Computed values

| crystal | symmetry | system | method | average volume per atom [Å³ per atom] | observed |
|---|---|---|---|---|---|
| Rb2CuCl4 | Cmce | +1% biaxial strain in the (001) plane | DFT (PBEsol) | 27.6 | unstrained Rb2CuCl4 (Cmce): volume = 28.70 Å³/atom (diffraction) |